DFT results

formula & space group & system & theory & remark & result & expt. \\
\hline
Pt2GeSi & Pmn21 & on the lattice of Ni2GeSi & r2SCAN & - & phonon-limited resistivity at 300 K 12.7 μΩ cm & - \\
BaAuZn2Sn & I4mm & - & LDA & - & density of states within about 0.2 eV of the Fermi level 0.407 states/eV per atom & - \\
HgCd3S4 & R3m & on the lattice of HgZn3S4 & HSE06 & - & calculated band gap 1.86 eV & - \\
MgZn$_{3}$Se$_{2}$Te$_{2}$ & P3m1 & at 4 GPa & MS2 & - & volume 24.7 Å³/atom & - \\
α-diarsenic tritelluride & C2/m & - & MS0 & - & calculated band gap 0.46 eV & band gap 1.0 eV (monoclinic, 0 K) \\
BaRhO$_{6}$I & P312 & - & r2SCAN+D3(BJ)-ATM & - & volume 15.2 Å³/atom & - \\
K$_{2}$LiSb & F$\bar{4}$3m & - & PBEsol & doubtful & static dielectric constant 15.7 & - \\
TaTiMo2P4 & Amm2 & - & HSE06 & - & calculated band gap 0.00 eV & - \\
BaSrPd$_{2}$Ag & C2 & - & PBEsol & - & volume 24.6 Å³/atom & - \\
RhAg$_{4}$ & I4/m & -1.2% uniaxial strain along [001] & MS0 & - & volume 16.1 Å³/atom & - \\
NbCoNiAl & F$\bar{4}$3m & - & PBEsol & without LO-TO splitting & highest zone-center phonon frequency 312 cm-1 & - \\
Sn$_{2}$GeSi$_{9}$ & P3m1 & -1.2% uniaxial strain along [0001] & GFN1-xTB (tight binding) & - & energy relative to the unstrained cell 1.317 meV/atom; uniaxial stress, positive in tension -1.606 GPa & - \\
ZnSc$_{2}$HfO$_{6}$ & R$\bar{3}$ & - & PBEsol & - & lowest optical phonon at the zone centre (negative if imaginary) 122.5 cm⁻¹; mean electronic relative permittivity 4.531; long-wavelength refractive index (mean over directions) 2.129; birefringence (extraordinary less ordinary index) -0.290 & - \\
LiTlS & P3m1 & +3.38% shear strain between [0001] and [1-100] & AM05 & - & mean electronic relative permittivity 6.474; long-wavelength refractive index (mean over directions) 2.544 & - \\
Ca$_{2}$N$_{2}$S & C2/c & +1.6% uniaxial strain along [010], other dimensions held & TASK & - & density of states within about 0.2 eV of the Fermi level 0.479 states/eV per atom & - \\
PbCd3Se3S & Cm & - & SevenNet-0+D3(BJ) (machine-learned potential) & - & formation energy -0.53 eV/atom & - \\
C40 VSi2 & P6222 & +1.2% uniaxial strain along [11-20] & WC & - & density of states within about 0.2 eV of the Fermi level 0.574 states/eV per atom & - \\
ZnMoO4 & I41/a & at 12 GPa & PBEsol & - & lowest optical phonon at the zone centre (negative if imaginary) -56.47 cm⁻¹ & - \\
hexagonal FeGe & P6/mmm & -1.5% biaxial strain in the (10-10) plane & MACE-MPA-0 (machine-learned potential) & without LO-TO splitting & highest zone-center phonon frequency 339 cm-1 & unstrained FeGe (cubic B20, P213): highest zone-centre phonon 290 cm⁻¹ (single crystal, far-infrared reflectivity) \\
XeF$_{2}$ (xenon(II) fluoride) & I4/mmm & at 4 GPa & rVV10 & - & lowest optical phonon at the zone centre (negative if imaginary) 171.4 cm⁻¹ & - \\
AlPb & P4/mmm & - & PBEsol & - & highest zone-centre vibration of the computed cell 178.3 cm⁻¹ & - \\
NaRhTe$_{2}$ & R$\bar{3}$m & - & PBEsol & doubtful: the gap is so narrow that the bands may be inverted & mean electron effective mass 0.18 m_e & - \\
AgIrS$_{2}$ & P$\bar{3}$m1 & - & PBEsol & - & bulk modulus 119 GPa & - \\
Ca$_{3}$Zn$_{2}$Ga & P4/mmm & -1% biaxial strain in the (100) plane & LDA & - & density of states within about 0.2 eV of the Fermi level 0.543 states/eV per atom & - \\